{"compound": "In recoil in InSb", "method": "VASP (LDA)", "energy barrier for return [eV]": 0.522, "volume change due to lattice relaxation around the pair [Å^3]": -20.2}
{"compound": "MnV2O7", "space_group": "C2/m", "method": "r2SCAN+U", "ΔHf [eV/atom]": -2.07}
{"compound": "rutile TiO2", "space_group": "P42/mnm", "system": "element: Ti", "method": "PBEsol+U+V", "mean linear-response U [eV]": 6.27, "mean linear-response V (metal–ligand) [eV]": 1.36, "d-projected weight at the valence-band maximum (VBM) within PBEsol+U+V [%]": 3}
{"compound": "monoclinic PbAlF5", "space_group": "P2/c", "method": "r²SCAN", "net spin moment [Bohr magnetons per atom]": 0.00}
{"compound": "SiO2: α-quartz with 1 C, 2 O and 1 H added, and 1 Si removed, in charge state +1, structure 43ee50", "method": "Our DFT code (PBEsol)", "relative energy (starting structure = 0) [eV]": -1.16}
{"compound": "orthorhombic tin(II) selenide", "space_group": "Cmc21", "method": "r2SCAN+rVV10", "ΔHf [eV/atom]": -0.47, "experiment": "SnSe (Pnma): formation enthalpy -89.96 kJ/mol"}
{"compound": "rhombohedral AcWN3", "space_group": "R3c", "method": "r²SCAN", "cell volume per atom [Å³/atom]": 13.6}
{"compound": "Si: the Si(001) surface with 3 Cl, 1 P and 1 Si added, structure e0b22a", "method": "Our DFT code (PBEsol)", "relative energy (starting structure = 0) [eV]": -0.38}
{"compound": "perovskite caesium calcium hydride", "system": "ion: H, by: vacancy", "method": "the learned potential PET-MAD (on structures that it relaxed and DFT didn't)", "MLIP energy barrier for hydrogen migration via the vacancy mechanism [eV]": 0.51, "H vacancy migration barrier for 3D diffusion (machine-learning potential) [eV]": 0.51}
{"compound": "trigonal EuPb2Sb2", "space_group": "P-3m1", "method": "r2SCAN+rVV10", "remark": "the magnetic order is undecided", "largest local moment [μ_B]": 6.88, "net magnetization [T]": 0.47, "abs((N_↑ − N_↓)/(N_↑ + N_↓)) at EF [%]": 60, "energy change from FM to the most stable non-FM ordering [meV per magnetic atom]": 1.4}
{"compound": "rhombohedral YNpO4", "space_group": "R-3m", "method": "r²SCAN", "stabilization energy of the lowest collinear or noncollinear state relative to the ferromagnet [meV per magnetic atom]": 86}
{"compound": "tetragonal SrCu2O2", "space_group": "I41/amd", "method": "r²SCAN", "ΔHf [eV/atom]": -1.52}
{"compound": "rhombohedral NbAsS2", "space_group": "R-3m", "system": "(0001) face", "method": "r2SCAN+rVV10", "E_vac − EF [eV]": 6.23}
{"compound": "cubic silver(I) phosphate", "space_group": "P-43n", "method": "DD-RSH-CAM with spin-orbit coupling", "computed Eg^dir − Eg (DD-RSH-CAM) [eV]": 0.14}
{"compound": "La2PtGe", "space_group": "R-3m", "method": "r²SCAN", "ΔHf [eV/atom]": -1.00}
{"compound": "brucite (magnesium dihydroxide)", "method": "r2SCAN+rVV10", "cell volume per atom [Å³/atom]": 7.8, "experiment": "volume 8.15 Å³/atom (diffraction)"}
{"compound": "cubic disodium molybdate", "method": "r²SCAN", "cell volume per atom [Å³/atom]": 13.3, "experiment": "volume 13.50 Å³/atom (298 K, diffraction)"}
{"compound": "tetragonal BaCu2S2", "space_group": "I4/mmm", "method": "r2SCAN, with faces that a learned potential relaxed and DFT didn't", "formation energy of a 5 nm nanoparticle from MLIP-relaxed slabs (no DFT relaxation) [eV/atom]": -1.012}
{"compound": "H/Si2/CN under 3% tensile strain at a hole density of 1.45×10¹³ cm⁻²", "method": "VASP (PBE, rigid bands)", "Stark contribution to the band-gap shift [meV]": -28, "applied gate voltage [V]": -1.58, "capacitance-equivalent thickness t_CET [nm]": 1.70}
{"compound": "BeScAlO4", "space_group": "Pnma", "method": "r²SCAN", "computed Eg^dir [eV]": 5.33}
{"compound": "Cd3Te2Cl2", "space_group": "I213", "method": "r2SCAN+rVV10", "net spin moment [Bohr magnetons per atom]": 0.00}
{"compound": "orthorhombic CaMgSiS4", "space_group": "Pnma", "method": "r2SCAN+U, at the excited state's structure", "depth of the Eu²⁺ 5d level below the conduction band minimum [eV]": 0.41}
{"compound": "GaSb, doped with 10^19.95 cm⁻³ Zn, grown at 700 °C with anion share 1", "method": "HSE (33% exact exchange) defect energies in mass action", "remark": "in holes, at the solubility limit", "log10 of the maximum achievable doping in cm⁻³": 20.47}
{"compound": "atom of thallium dislodged from its site in a GaSb lattice held at +0.3% strain", "method": "PBEsol", "Frenkel pair formation energy [eV]": 2.97}